Lu5Ge3 (P63/mcm): theory against experiment

Lattice constant a. Calculations give 8.242 Å with r2SCAN, 8.293 Å with PBE, 8.092 Å with LDA, 8.22 Å with HSEsol, 8.296 Å with HSE06, 8.184 Å with PBEsol, 8.226 Å with r²SCAN+D4, 8.44 Å with vdW-DF2, 8.197 Å with vdW-DF-cx, 8.349 Å with revPBE, 8.292 Å with PBE0, 8.372 Å with BLYP, 8.215 Å with r²SCAN+rVV10 and 8.179 Å with HSE06+D3. Measurements give 8.24 Å (hexagonal).

Lattice constant c. Calculations give 6.189 Å with r2SCAN, 6.222 Å with rVV10, 6.234 Å with HSE06, 6.107 Å with PBEsol, 6.217 Å with PBE, 6.114 Å with MS2, 6.17 Å with r²SCAN+D4, 6.028 Å with LDA, 6.226 Å with PBE0, 6.241 Å with LAK, 6.294 Å with RPBE, 6.134 Å with SCAN, 6.216 Å with r²SCAN0 and 6.185 Å with optB88-vdW. Experiment gives 6.17 Å (hexagonal).

Formation energy. Calculations give -0.833 eV/atom with LDA, -0.863 eV/atom with PBE0, -0.833 eV/atom with vdW-DF-cx, -0.811 eV/atom with AM05, -0.714 eV/atom with rVV10, -0.904 eV/atom with r²SCAN0, -0.771 eV/atom with PBE, -0.901 eV/atom with HSEsol, -0.857 eV/atom with revPBE+D3, -0.86 eV/atom with HSE06, -0.871 eV/atom with r2SCAN, -0.797 eV/atom with B3LYP, -0.825 eV/atom with PBEsol and -0.788 eV/atom with optB88-vdW. Measurements give -745 kJ/mol, or -0.965 eV per atom (formation enthalpy, give or take 0.023, at 298 K).